Crystal & Space group & System & Functional & Remark & Calculated E_gap [eV] & experiment \\
\hline
RhCo2Ni (11-20) surface & No. 156 & 7.7 Å slab & DFT-HSE06 & - & 0.00 & - \\
Zr2NbRh & No. 123 & - & DFT-HSE06 & - & 0.00 & - \\
Mg3N2 & No. 194 & - & DFT-PBEsol & - & 1.33 & Mg3N2 (Ia-3): band gap 2.8 eV \\
MnHgTe2 (11-20) surface & No. 166 & 7.6 Å slab & DFT-HSE06 & - & 0.00 & - \\
BaCu2Ga5 (010) surface & No. 71 & 14.2 Å slab & HSE12s & - & 0.00 & - \\
Bi2Se2Te & R3m & sheet, 1 layer & HISS & - & 1.58 & bulk Bi2Se2Te (alloy, R-3m): band gap 0.25 eV (ARPES at 10-80 K) \\
YLuCu4O8 & No. 82 & - & PBEsol+DMFT & - & 0.00 & - \\
Ti6CN2 & P42/mnm & - & mBEEF & - & 0.00 & - \\
MnBiSe2Br (010) surface & No. 62 & 8.0 Å slab & DFT-HSE06 & not the ground state & 2.23 & - \\
BaNi2Si & No. 59 & - & DFT-HSE06 & - & 0.00 & - \\
NiAl6 (10-11) surface & No. 148 & 13.8 Å slab & DFT-HSE06 & - & 0.00 & - \\
Ti2MoGe6 (001) surface & No. 21 & 13.4 Å slab & DFT-HSE06 & - & 0.00 & - \\